beta-InSe, ε_biax = -3% in the (0001) plane by HSE06@PBE => calculated smallest direct gap 1.546 eV; vs experiment: unstrained InSe (P63/mmc): band gap 1.28 eV